Calculated properties

Within revTPSS, Mn3Sn in P63/mmc (spins ferromagnetic) is found to have a cell volume per atom of 13.3 Å3/atom.
YCu₄Al₈ in I4/mmm (+1.5% biaxial strain in the (001) plane) was studied in PBEsol, where its cell volume per atom equals 15.3 Å3/atom.
Within GFN1-xTB (tight binding), Si3C in P3m1 (at 6 GPa) (remark: doubtful: it relaxed to a cell whose proportions differ from the given one's by over 8%) is found to have a cell volume per atom of 15.6 Å3/atom.
In3AlO6 in R3 was studied in SevenNet-l3i5 (machine-learned potential), where its cell volume per atom equals 12.0 Å3/atom.
Within PBE+D3(BJ), 2H β-GaSe is found to have a cell volume per atom of 24.5 Å3/atom. Experimentally, it has a volume of 24.24 Å³/atom (diffraction).
Within r²SCAN, AlBP₂ in P3m1 (-1% biaxial strain in the (0001) plane) is found to have a cell volume per atom of 15.7 Å3/atom.
B1 SiC was studied in PBEsol, where its cell volume per atom equals 8.2 Å3/atom. Experimentally, SiC (R3m) has a volume of 10.36 Å³/atom (diffraction).
Within r²SCAN, NiSi in F-43m (at 12 GPa) is found to have a cell volume per atom of 15.2 Å3/atom. In experiments on NiSi (Pnma) at ambient pressure, the volume is 12.09 Å³/atom (diffraction).
SiGe in P3m1 was studied in GFN1-xTB (tight binding), where its cell volume per atom equals 23.1 Å3/atom.
Within PET-MAD-S 1.6 (machine-learned potential), CoNi₂Si₆ in P3̄m1 (+0.75% biaxial strain in the (0001) plane) is found to have a cell volume per atom of 12.8 Å3/atom.
Within PBEsol, Li3Sb in Fm-3m (+1.2% biaxial strain in the (111) plane) is found to have a cell volume per atom of 17.6 Å3/atom. As measured, unstrained Li3Sb (Fm-3m) has a volume of 17.64 Å³/atom (diffraction).
cobalt blue (CoAl₂O₄) (+1.2% biaxial strain in the (001) plane) was studied in PET-OMat-S (machine-learned potential), where its cell volume per atom equals 9.9 Å3/atom.
Within PET-OMat-S (machine-learned potential), beta-NaFeO2-type ZnGeN₂ (-1.5% biaxial strain in the (001) plane) is found to have a cell volume per atom of 11.5 Å3/atom. As measured, unstrained ZnGeN2 (Pna21) has a volume of 11.40 Å³/atom (diffraction).
Rh₃AgB₄ in Pmm2 (+1% uniaxial strain along [001]) was studied in PET-OMAD-S (machine-learned potential) (remark: doubtful: it relaxed to a cell whose proportions differ from the given one's by over 8%), where its cell volume per atom equals 10.3 Å3/atom.
Within optB86b-vdW, HfTiSi₂ in Cmmm is found to have a cell volume per atom of 16.0 Å3/atom.
Ru₂RhNi in P2/m (at 5 GPa) was studied in PBEsol, where its cell volume per atom equals 12.6 Å3/atom.